Simulation summary

La2CuSn6 (Amm2) (+3% biaxial strain in the (001) plane) was studied in r2SCAN meta-GGA, where its volume per atom equals 28.3 Å^3/atom.

Within HSE06+D3, PbH3Br (Cmc21) (at 5 GPa) is found to have a volume per atom of 15.5 Å^3/atom.

Within DFT (PBEsol), ferric selenide (R-3) (remark: doubtful) is found to have a density of states within about 0.2 eV of the Fermi energy of 1.122 states/eV per atom and a near-EF spin polarization of -25.47 %.

Within SevenNet-0 (machine-learned potential), In3Mn2Ni (P4/mmm) (+3% biaxial (110) strain at constant perpendicular cell length) is found to have a strain energy Es of 14.49 meV per atom and an average in-plane normal stress (+ tensile, − compressive) of 4.120 GPa.

Within r2SCAN meta-GGA, Pd2AuIn (P4/mmm) is found to have a K0 of 155 GPa.

When PbSnO3 (Fd-3m) at ambient pressure is measured, the band gap is 2.8 eV (powder, UV-vis diffuse reflectance). lead metastannate (R-3) (under an applied pressure of 6 GPa) was studied in r2SCAN meta-GGA, where its theoretical lowest direct bandgap equals 3.244 eV.

CdMoO5Sr2 (Immm) was studied in vdW-DF2, where its hole effective mass (harmonic mean over directions) equals 0.686 m0.

Within rSCAN, In2SeTe (P-6m2) is found to have a theoretical bandgap energy of 0.39 eV.

Within MACE-MPA-0 (machine-learned potential), CdO6Sc2Si (R3) is found to have an enthalpy of formation of -2.83 eV atom⁻¹.

Within r2SCAN meta-GGA, YCuSi (P4/nmm) is found to have an enthalpy of formation of -0.69 eV atom⁻¹.

Within r2SCAN meta-GGA, CN3V2W2 (Cmmm) is found to have a theoretical bandgap energy of 0.00 eV.

Within HISS, SSe3SnZr (Cm) (+1.6% biaxial (100) strain at constant perpendicular cell length) (remark: doubtful) is found to have a theoretical bandgap energy of 0.66 eV.

Within SOGGA, AlCsSe2 (C2/c) is found to have a K0 of 15 GPa.

Within mBJ, Cu2O4ScY (P-3m1) is found to have an electron effective mass m* of 1.19 m0.

HfRh5 (Cmmm) (+3% equibiaxial strain in (100)) was studied in vdW-DF-cx, where its density of states within about 0.2 eV of the Fermi energy equals 1.186 states/eV per atom.

LiOsCl6 (R-3) was studied in DFT (PBEsol), where its theoretical bandgap energy equals 0.00 eV.

Within DFT-LDA, C6Ge5Si3 (Cm) (-1% equibiaxial strain in (001)) is found to have a density of states within about 0.4 eV of the Fermi energy of 0.101 states/eV per atom.

Within HSE06 hybrid DFT, PbSrSTe (R3m) is found to have a volume per atom of 31.5 Å^3/atom.

Within DFT (PBEsol), Pd2Au2In3Sn (Pmm2) is found to have a theoretical density of 11.49 g/cc, an average nearest-neighbor distance of 2.766 Å, a length of lattice vector a of 3.393 Å, a b-axis length of 4.306 Å, a cell length c of 10.58 Å and a mean bond length between the Pd site and its 9 nearest neighbours of 2.813 Å.

Within HSE06 hybrid DFT, Sr2MgSe3 (P-3m1) is found to have a theoretical lowest direct bandgap of 3.241 eV, an isotropic shear modulus μ (Hill approximation) of 27.82 GPa, a Hill-averaged Young's modulus of 70.42 GPa, an elastic stiffness c11 of 81.12 GPa, an elastic stiffness c12 of 35.10 GPa and an elastic stiffness c13 of 32.36 GPa.

AgCuSe2 (P21/c) was studied in r2SCAN meta-GGA, where its volume per atom equals 20.6 Å^3/atom.

Within HSE06 hybrid DFT, In5RuU (P4/mmm) (remark: not the ground state) is found to have a density of states within about 0.2 eV of the Fermi energy of 0.319 states/eV per atom, a near-EF spin polarization of -2.45 % and a largest on-site spin moment of 2.579 μB.

Within MACE-MPA-0 (machine-learned potential), Cs2Te3 (Cmc21) (-2% uniaxial strain along [100]) (remark: doubtful: it relaxed to a cell whose proportions differ from the given one's by over 8%) is found to have a volume per atom of 49.2 Å^3/atom.

Within PET-OMat-S (machine-learned potential), CdMgTe4Zn2 (P3m1) is found to have an elastic stiffness c44 of 13.07 GPa, a Poisson's ratio (Voigt–Reuss–Hill average) of 0.316, a longitudinal wave velocity of the polycrystalline aggregate of 3.421 km/s, a shear sound speed (polycrystalline) of 1.774 km/s and a Debye temperature derived from elastic moduli of 185.3 K.

Al3As5In3Sb (P3m1) was studied in PET-MAD-S 1.6 (machine-learned potential), where its min. optical phonon freq. at Γ (imag. as negative) equals 29.50 cm^-1.

Na4SrAs2 (R-3m) was studied in r2SCAN meta-GGA, where its enthalpy of formation equals -0.74 eV atom⁻¹.

sulphuryl chloride (Fdd2) (under an applied pressure of 2 GPa) was studied in rev-vdW-DF2 (remark: doubtful: it relaxed to a cell whose proportions differ from the given one's by over 8%), where its electron effective mass m* equals 1.05 m0.

SrZnSi2O6 (R-3) was studied in HSE06 hybrid DFT, where its theoretical lowest direct bandgap equals 5.737 eV.

Al7P4Sb3 (R3m) was studied in r2SCAN meta-GGA, where its theoretical lowest direct bandgap equals 0.808 eV.

Within HSE06 hybrid DFT, AgAs2Na5S8 (Pm) (+1.5% uniaxial deformation along [010]) is found to have a theoretical bandgap energy of 2.84 eV.

Within evGW@r2SCAN, BrCdCl2K (P4/mmm) is found to have a theoretical lowest direct bandgap of 5.235 eV.

Within HISS, neptunium(III) iodide (P63/m) (remark: not the ground state) is found to have a largest on-site spin moment of 3.920 μB.